Sn11Ge12TeO48 [Cmmm, #65] by B3LYP => total magnetic moment per atom 0.00 μB per atom
(1 1 2)-oriented Li2PuGe2 surface [I4/mmm, #139] by RPBE => E_ads(N) from RPBE -0.33 eV
CaTh4(AsO4)6 [P1, #1] by r²SCAN => total magnetic moment per atom 0.00 μB per atom
(10-14)-oriented Ca4Fe14O25 surface [R32, #155] by r2SCAN+U => E_vac − E_VBM 5.19 eV
Sr2MgTaO5F [Cm, #8] by r²SCAN => mass density 6.20 g/cm3, decomposition energy ΔEd (compound minus competing phases) 53 meV/atom, cohesive energy Ec 6.19 eV/atom
Fe8GaGe2 [Immm, #71] by r²SCAN => modulus of elasticity in shear 39 GPa, Young's modulus (Y) 107 GPa
NaPr2RuO6 [P2_1/c, #14] by r²SCAN => enthalpy of formation -2.60 eV/atom
ScGa3O6 [Cm] by HSE06 => calculated direct gap Eg^dir 4.57 eV, calculated fundamental gap including spin–orbit effects 4.56 eV
Fe6Co5Si [Imm2, #44] by r²SCAN => bulk elastic modulus 213 GPa
(1 0 1)-oriented Mg12Sb6ON17 surface [P1, #1] by r²SCAN (remark: may be polar) => surface formation energy 1.58 J/m^2
anatase-type ZrO2 [I41/amd], compare: structure by LDA => DFT-LDA atomic volume 13.90 Å³/atom, energy of formation ΔEf (DFT-LDA) -3.736 eV/atom; vs expt.: ZrO2 (P21/c): volume = 11.88 Å³/atom (diffraction); ZrO2 (phase not stated): formation enthalpy = -1090 kJ/mol, or -3.78 eV/atom (298 K)
(0001)-oriented ilmenite-type KSbO3 surface by r2SCAN+rVV10 => surface formation energy 0.38 J/m^2